First-principles data

MgTa6O16 in Pm was studied in DFT-r2SCAN, where its volume equals 11.7 Å³ per atom. Within DFT-r2SCAN, Zr3Al2Si in Fddd is found to have a volume of 19.2 Å³ per atom. Within r2SCAN+rVV10, Y4PbSb3 in I4/mmm is found to have a volume of 29.8 Å³ per atom. YZnAsS in P3m1 was studied in DFT-HSE06, where its volume equals 22.9 Å³ per atom. In experiments on PbCrO4 (P21/c), the volume is 14.67 Å³/atom (diffraction). Within DFT-r2SCAN, PbCrO4 in I4_1/amd is found to have a volume of 15.6 Å³ per atom. Ho2Mn2O7 in Imm2 was studied in r2SCAN+U, where its volume equals 11.0 Å³ per atom. Within DFT-r2SCAN, Co2VSi in Fm-3m is found to have a volume of 11.1 Å³ per atom. Ag4PbCd2SnS8 in P-4 was studied in r2SCAN+rVV10, where its volume equals 24.6 Å³ per atom. Within DFT-r2SCAN, CsCdAl2As3 in P4_2/mmc is found to have a volume of 27.1 Å³ per atom. Within DFT-r2SCAN, Zr2AsO2 in P-3m1 is found to have a volume of 14.9 Å³ per atom. Within DFT-r2SCAN, AgCuAl2Te4 in I-4 is found to have a volume of 29.0 Å³ per atom. Within r2SCAN+rVV10, PtSb2(PO4)2(P2O7)2 in R-3 is found to have a volume of 12.6 Å³ per atom. MgHg4TeSe4 in I-4 was studied in r2SCAN+rVV10, where its volume equals 29.4 Å³ per atom. Within r2SCAN+rVV10, Pd29Se4 in P4mm is found to have a volume of 16.2 Å³ per atom. CaHg2Cd2O4(OH)F in C2/m was studied in r2SCAN+rVV10, where its volume equals 14.2 Å³ per atom. TiWC2 in P6_3/mmc was studied in DFT-r2SCAN, where its volume equals 10.2 Å³ per atom.